platinum (Pm-3n) by DFT (r2SCAN) → volume 15.8 Å³/atom; vs observed: Pt (Fm-3m): volume 15.08 Å³/atom (diffraction)
TiV<sub>4</sub>WAg<sub>2</sub> (P4/nmm) by DFT (r2SCAN) → volume 15.1 Å³/atom
Y<sub>2</sub>Ni<sub>3</sub>Ga (P6<sub>3</sub>/mmc) by DFT (r2SCAN) → volume 16.0 Å³/atom
RbAl<sub>3</sub>Sn<sub>2</sub>As<sub>6</sub> (I-4m2) by r2SCAN+rVV10 → volume 26.3 Å³/atom
Al18AsN17 (I-42d) by DFT (r2SCAN) → volume 10.9 Å³/atom
potassium pentafluoroaluminate (Cmcm) by DFT (r2SCAN) → volume 15.8 Å³/atom; vs observed: K2AlF5 (P4/mmm): volume 16.45 Å³/atom (diffraction)
silica (C2/m) by DFT (r2SCAN) → volume 14.3 Å³/atom; vs observed: SiO2 (P3221): volume 12.57 Å³/atom (diffraction)
Ti18Al5Sn7N9 (Cm) by DFT (r2SCAN) → volume 14.4 Å³/atom
KSrPtRuO6 (P21/m) by DFT (r2SCAN) → volume 14.8 Å³/atom
Ga<sub>2</sub>TaSbO<sub>8</sub> (P2/c) by DFT (r2SCAN) → volume 11.8 Å³/atom
Ac2Zr2O7 (Imma) by hybrid DFT (HSE06) → volume 15.0 Å³/atom
Ta<sub>3</sub>CN<sub>2</sub> (P-62m) by DFT (r2SCAN) → volume 11.0 Å³/atom